Computed values

Compound	Space group	Case	Method	Remark	Result	expt.
B-α cesium tin iodide	-	+1.2% uniaxial strain along [111]	r²SCAN	-	volume 48.8 Å3/atom	unstrained CsSnI3 (Pnma): volume = 43.59 Å³/atom (300 K, diffraction)
ordered AlP₀.₅Sb₀.₅	P4̄m2	-	DFT-LDA	-	volume 23.9 Å3/atom	-
ordered Hf₀.₆Zr₀.₄N	R3̄m	+2% uniaxial strain along [1-100], other dimensions held	PET-OMAD-S (machine-learned potential)	-	strain energy per atom 5.995 meV atom⁻¹; uniaxial tensile stress (negative in compression) 8.025 GPa	-
PdFe2Pt4Ni5	Pmm2	-	DFT-LDA	-	ΔHf -0.10 eV/atom	-
CoIr	P-3m1	-	LDA (VWN)	-	magnetic moment 0.77 Bohr magnetons per atom	-
TiSnSe₄	-	two-dimensional (2D) nanosheet, -1.5% biaxial strain in its plane	GGA-PBEsol	-	electron work function 5.69 eV	-
Na₁₂Au₂CuAgO₈	Amm2	-1% biaxial strain in the (001) plane	GGA-PBE	-	longest O–neighbour distance in the first coordination sphere 2.438 Å; strain component in the direction normal to (001) 0.457 %	-
Ba₃HfZr₂O₉	P4/mmm	-	GGA-PBE	-	crystal density 6.732 g/cc; average nearest-neighbor distance ⟨dNN⟩ 2.283 Å; a 4.224 Å; cell parameter along the c axis 12.68 Å; mean bond length between the Zr site and its 6 nearest neighbours 2.115 Å	-
YInAl₂O₆	P3̄m1	-	MACE-MPA-0 (machine-learned potential)	without LO-TO splitting	highest phonon wavenumber at q = 0 (without LO–TO splitting) 783 1/cm	-
Sn₂GeSeTe₂	P3̄m1	+0.8% biaxial strain in the (0001) plane	BLYP	-	mean in-plane stress (negative in compression) 0.536 GPa	-
indium disilicate	C2/m	-	GGA-PBEsol	-	ΔHf -2.35 eV/atom	-
zinc-blende CuCl	F-43m	started as zinc blende	RPBE	-	Hill-averaged shear modulus GH 10.60 GPa; Hill Young's modulus EH 29.11 GPa; relative energy vs. the wurtzite polymorph -1.35 meV atom⁻¹; Voigt-Reuss-Hill Poisson ratio ν_VRH 0.373; vL (polycrystal) 3.694 km/s	shear modulus = 8.9 GPa, Young's modulus = 24.8 GPa, Poisson's ratio = 0.396 (zincblende, Hill average from single-crystal stiffnesses, ultrasonic pulse), longitudinal speed of sound = 3.512 km/s (zincblende, Hill average from single-crystal stiffnesses, ultrasonic pulse)